DFT results

WMoS₂Se₂ (space group P6̄m2) (-1% biaxial strain in the (0001) plane) was studied in PBE+D3(BJ), where its calculated smallest direct gap equals 0.812 eV. Experiment gives WMoS2Se2 (alloy, P63/mmc) an optical gap of 1.74 eV (nanostructure, UV-Vis absorbance). Pb₃HfZrTiO₉ (space group P3m1) (+1% biaxial strain in the (0001) plane) was studied in DFT-PBEsol, where its calculated smallest direct gap equals 2.732 eV. SrLaGaO4 (space group I4mm) (+1% biaxial strain in the (110) plane) was studied in HSE06@PBE, where its calculated smallest direct gap equals 5.403 eV. CsRbAgAsCl6 (space group F-43m) (on the lattice of CsRbAgSbCl6) was studied in DFT-HSE06, where its calculated smallest direct gap equals 3.282 eV. Within GW (G0W0@PBE), B1 aluminium nitride (-4.5% biaxial strain in the (110) plane, other dimensions held) is found to have a calculated smallest direct gap of 8.171 eV. Experiment gives AlN (F-43m) a smallest direct gap of 5.93 eV (film, spectroscopic ellipsometry). Within DFT-PBEsol, In₂AlGaO₆ (indium aluminum gallium oxide) (space group R3) (+2% biaxial strain in the (0001) plane, other dimensions held) is found to have a calculated smallest direct gap of 1.864 eV. HfTiSn3S5Se5 (space group P3m1) (-0.75% biaxial strain in the (0001) plane) was studied in PBE+D3(BJ) (remark: doubtful: the gap is so narrow that the bands may be crossed or inverted), where its calculated smallest direct gap equals 0.065 eV. Sn₄GeSi₇ (space group Pm) (-2% biaxial strain in the (001) plane) was studied in DFT-PBE, where its calculated smallest direct gap equals 0.257 eV. Sr₂NbInO₆ (strontium niobium indium oxide) (space group Fm3̄m) (at 3 GPa) was studied in DFT (LDA), where its calculated smallest direct gap equals 3.672 eV. GaB₄P₅ (space group Cm) (+2.4% biaxial strain in the (001) plane) was studied in DFT-PBE, where its calculated smallest direct gap equals 0.651 eV. titania (TiO₂) (space group P2₁/c) (on the lattice of HfO2) was studied in DFT-PBE, where its calculated smallest direct gap equals 2.640 eV. In experiments on unstrained TiO2 (anatase, I41/amd), the smallest direct gap is 3.5 eV. Within PBE0@PBE, Ga₃P₂N (space group Cc) is found to have a calculated smallest direct gap of 2.612 eV.